Calculated properties

When SnO2 (P42/mnm) is measured, the volume is 11.92 Å³/atom (diffraction). Within SevenNet-0 (machine-learned potential), anatase-type SnO2 in I41/amd is found to have a volume of 14.2 Å³ per atom. Within r2SCAN, PdAu2Zn5 in I4/mmm (at 8 GPa) is found to have a volume of 14.1 Å³ per atom. Within rVV10, CH3SiNO in Pnma, orthorhombic (at 2 GPa) is found to have a volume of 10.8 Å³ per atom. ordered WSe1.5Te0.25S0.25 in P1, triclinic was studied in rVV10, where its volume equals 22.7 Å³ per atom. IrSi4O10 in P4/ncc, tetragonal was studied in PET-OMat-S+D3(BJ) (machine-learned potential), where its volume equals 14.4 Å³ per atom. Within HSE06, YSc3O6 in R-3, rhombohedral is found to have a volume of 13.2 Å³ per atom. Rh8Li3ZnGe4 in I4/mmm, tetragonal was studied in r2SCAN, where its volume equals 13.1 Å³ per atom. Experiment gives NiSn (P63/mmc) a volume of 18.18 Å³/atom (diffraction). Within CHGNet 0.3.0 (machine-learned potential), NiSn in C2/m, monoclinic is found to have a volume of 16.9 Å³ per atom.